Computed values

Calculations on Al$_{3}$P$_{2}$As (#156) (+4.5% shear strain between [1-100] and [11-20]) with PBE0 yield a theoretical E$_{g}$ of 2.46 eV. Calculations on TaV$_{2}$MoSe$_{6}$ (#146) (+1.5% biaxial strain in the (0001) plane) with revTPSS (remark: doubtful) yield a D(E) averaged from about 0.2 eV below to about 0.2 eV above E$_{F}$ of 0.328 states/eV per atom and a largest local spin magnetic moment μ$_{spin}$ of 2.048 Bohr magnetons. Calculations on trigonal Hf2MoCN2 (#164) with TPSS yield a D(E) averaged from about 0.2 eV below to about 0.2 eV above E$_{F}$ of 0.381 states/eV per atom. Calculations on InGaAl2P4 (P1) with LDA yield a ΔE$_{f}$ of -0.46 eV atom⁻¹. With PET-OMat-S (machine-learned potential), we obtain for C11b NbSi$_{2}$ (-0.5% biaxial strain in the (001) plane) (remark: without LO-TO splitting) a maximum zone-center phonon frequency (no LO-TO splitting) of 329 cm⁻¹. Calculations on Mo (Im-3m) with PBEsol yield a D(E) averaged from about 0.2 eV below to about 0.2 eV above E$_{F}$ of 0.624 states/eV per atom, an arithmetic mean of the Voigt and Reuss shear moduli of 125.0 GPa, a Hill-averaged Young's modulus of 326.4 GPa, an elastic stiffness c11 of 491.7 GPa, an elastic stiffness c12 of 172.6 GPa and an elastic stiffness c44 of 106.2 GPa. In experiments on Mo (Im-3m), the shear modulus is 116 GPa (bcc), the Young's modulus is 330 GPa (bcc), the C11 is 460 GPa (bcc), the C12 is 173 GPa (bcc) and the C44 is 110 GPa (bcc). With LDA, we obtain for spinel LiCr$_{2}$O$_{4}$ (on the lattice of LiMo2O4) (remark: doubtful) a spin polarization P close to the Fermi level of 98.08 %. Calculations on ZnSnO$_{3}$ (#148) (on the lattice of ZnGeO3) with PBEsol yield a theoretical direct band gap of 2.136 eV. When unstrained ZnSnO3 (R-3) is measured, the optical gap is 3.7 eV (at an unstated temperature, by optical absorption). With PBEsol, we obtain for Hf$_{2}$TiO$_{6}$ (#164) (on the lattice of Hf2ZrO6) a mean nearest-neighbor separation of 2.147 Å and a mean distance between the titanium site and the 8 closest atoms of 2.139 Å. With LDA, we obtain for CoBN$_{2}$ (#164) (at 8 GPa) a D(E) averaged from about 0.2 eV below to about 0.2 eV above E$_{F}$ of 0.327 states/eV per atom. With PBE+D3(BJ), we obtain for ordered GaTe$_{0.25}$Se$_{0.5}$S$_{0.25}$ (#156) (remark: without LO-TO splitting) a maximum zone-center phonon frequency (no LO-TO splitting) of 317 cm⁻¹. Calculations on KCaCO$_{3}$F (#187) (+1% biaxial strain in the (0001) plane) with PBE yield a V/N of 15.1 A^3/atom. As measured, unstrained KCaCO3F (P-6m2) has a volume of 14.32 Å³/atom (293 K, diffraction). Calculations on Pb$_{3}$Zr$_{2}$O$_{7}$ (#139) with r²SCAN yield a cell length a of 4.156 Å, a lattice parameter c of 21.05 Å, a D$_{calc}$ of 8.369 g cm⁻³ and a mean nearest-neighbor separation of 2.197 Å. With WC, we obtain for Na$_{3}$AlF$_{6}$ (#225) a m$_{e}$* of 0.56 m0. With PBE, we obtain for Ag3In3BiSb (Pm) a D(E) averaged from about 0.2 eV below to about 0.2 eV above E$_{F}$ of 0.439 states/eV per atom. With GW (G0W0@PBE), we obtain for rhombohedral KNbO$_{3}$ (#160) (at 6 GPa) a theoretical E$_{g}$ of 3.08 eV. Calculations on VTaO$_{4}$ (#36) (at 10 GPa) with r²SCAN yield a cell length a of 3.604 Å, a lattice parameter b of 15.11 Å, a lattice parameter c of 4.979 Å, a D$_{calc}$ of 7.248 g cm⁻³, a mean nearest-neighbor separation of 1.902 Å and a mean distance between the vanadium site and the 7 closest atoms of 2.143 Å. Calculations on HfO$_{2}$ (#29) with PBE yield a harmonic average of the effective mass of holes over crystal directions of 1.943 m0. With PBE, we obtain for a sheet of BiSb3Se2Te4 (-0.8% uniaxial strain in its plane, at right angles to a shortest lattice vector) an electron affinity of 4.24 eV. Calculations on ordered Hf$_{0.75}$Zr$_{0.25}$O$_{2}$ (#115) with r²SCAN yield a m$_{e}$* of 1.07 m0. With PBEsol, we obtain for CaSn$_{2}$AsBi (#156) a V/N of 30.0 A^3/atom. With PBE, we obtain for ordered CdS$_{0.5}$Se$_{0.5}$ (#156) (remark: without LO-TO splitting) a maximum zone-center phonon frequency (no LO-TO splitting) of 248 cm⁻¹. With GFN1-xTB (tight binding), we obtain for ordered Mo$_{0.75}$W$_{0.25}$S$_{2}$ (#44) (+1% uniaxial strain along [100]) (remark: doubtful: it relaxed to a cell whose proportions differ from the given one's by over 8%) a m$_{e}$* of 0.82 m0. With HSEsol, we obtain for Nb2TaVO8 (Cmm2) (remark: not the ground state) a theoretical E$_{g}$ of 0.00 eV. With PBE, we obtain for Li$_{2}$AuGe (#216) (at 1.5 GPa) a V/N of 15.0 A^3/atom. As measured, Li2AuGe (F-43m) at ambient pressure has a volume of 14.68 Å³/atom (diffraction). Calculations on ordered Mg$_{0.4}$Cd$_{0.2}$Zn$_{0.4}$O (#160) (-1% uniaxial strain along [11-20]) with PBE yield a cell length a of 3.327 Å, a lattice parameter c of 41.32 Å, a D$_{calc}$ of 4.710 g cm⁻³, a mean nearest-neighbor separation of 2.007 Å, a shortest Cd–neighbor distance in the first coordination shell of 2.175 Å and a maximum distance from Cd to its first-shell neighbors of 2.232 Å. With HSE06@PBE, we obtain for BaCaZr2O6 (P4/mmm) a theoretical direct band gap of 5.515 eV. With PBEsol, we obtain for NiB (Cmcm) (+0.75% uniaxial strain along [001]) a maximum distance from B to its first-shell neighbors of 1.795 Å and a mean transverse normal strain of -0.255 %. With PBEsol, we obtain for ordered In$_{0.25}$Al$_{0.75}$P$_{0.25}$As$_{0.75}$ (#6) (-1.6% uniaxial strain along [001]) a m$_{e}$* of 0.27 m0. With PBE, we obtain for ordered Sn$_{0.125}$Si$_{0.875}$C (#156) a ΔE$_{f}$ of -0.06 eV atom⁻¹. Calculations on Li$_{2}$GeTeO$_{6}$ (#146) (on the lattice of Li2ZrTeO6) with revTPSS yield a harmonic average of the effective mass of holes over crystal directions of 2.740 m0. Calculations on ordered In$_{0.25}$Ga$_{0.75}$Se$_{0.75}$S$_{0.25}$ (#156) (+2.4% biaxial strain in the (0001) plane, other dimensions held) with PBE+D3(BJ) yield a m$_{e}$* of 0.09 m0.